Calculated properties

Q: What does DFT-PBE give for GeSi2O6 (C222, no. 21)?
A: The cell parameter a is 5.162 Å, the lattice parameter b is 9.096 Å, the unit-cell parameter c is 5.693 Å, the ρ is 2.793 g cm⁻³, the avg. NN distance r_NN is 1.636 Å and the minimum first-shell coordination distance d_min of Ge is 1.744 Å.

Task: estimate the DFT-PBEsol result for ordered Sn0.5Ge0.5O2 (Pmn21, no. 31) (uniaxial [100] strain of -2%).
Answer: cell parameter a 3.004 Å, lattice parameter b 9.299 Å, unit-cell parameter c 4.609 Å, ρ 6.587 g cm⁻³, avg. NN distance r_NN 1.942 Å and minimum first-shell coordination distance d_min of Sn 2.017 Å

Task: estimate the DFT-PBE result for Y3Si6N11 (P4bm) (+2% uniaxial strain along [001]).
Answer: cell parameter a 9.934 Å, unit-cell parameter c 4.986 Å, ρ 3.978 g cm⁻³, avg. NN distance r_NN 1.826 Å, minimum first-shell coordination distance d_min of N 1.689 Å and maximum first-shell bond length around nitrogen 1.782 Å

In experiments on GaN5O14 (I-4), a = 9.277, c = 6.115 Å (single crystal, 298 K, single-crystal X-ray diffraction).
Task: estimate the r²SCAN+D3(BJ) result for GaN5O14 (I-4).
Answer: cell parameter a 9.183 Å, unit-cell parameter c 5.752 Å, ρ 2.490 g cm⁻³, avg. NN distance r_NN 1.266 Å, minimum first-shell coordination distance d_min of Ga 1.882 Å and maximum first-shell bond length around gallium 1.882 Å

Q: What does DFT-PBEsol give for MnCoAsCl (P3m1, no. 156) (P = 4 GPa)?
A: The cell parameter a is 3.299 Å, the unit-cell parameter c is 5.946 Å, the ρ is 6.646 g cm⁻³ and the avg. NN distance r_NN is 2.356 Å.

When MoP2 (C2/m) is measured, c = 7.472 Å (X-ray diffraction, on the paper's own axes).
Task: estimate the DFT-PBEsol result for MoP2 (C2/m).
Answer: cell parameter a 8.448 Å, lattice parameter b 3.128 Å, unit-cell parameter c 7.452 Å, ρ 6.102 g cm⁻³, avg. NN distance r_NN 2.383 Å and angle β between the conventional lattice vectors a and c 119.2 deg

Experiment gives CuRh2Se4 (spinel, Fd-3m) at ambient pressure a = 10.263 Å.
Task: estimate the DFT-r2SCAN result for copper rhodium selenide (CuRh2Se4) (Fd-3m, no. 227) (P = 5 GPa).
Answer: cell parameter a 10.16 Å, ρ 7.421 g cm⁻³, avg. NN distance r_NN 2.374 Å, minimum first-shell coordination distance d_min of Rh 2.461 Å, maximum first-shell bond length around rhodium 2.461 Å and relative change in volume ΔV/V_0 -4.348 %

Q: What does DFT-r2SCAN give for AgCuPdAl intermetallic (F-43m, no. 216)?
A: The cell parameter a is 6.115 Å, the ρ is 8.854 g cm⁻³ and the avg. NN distance r_NN is 2.648 Å.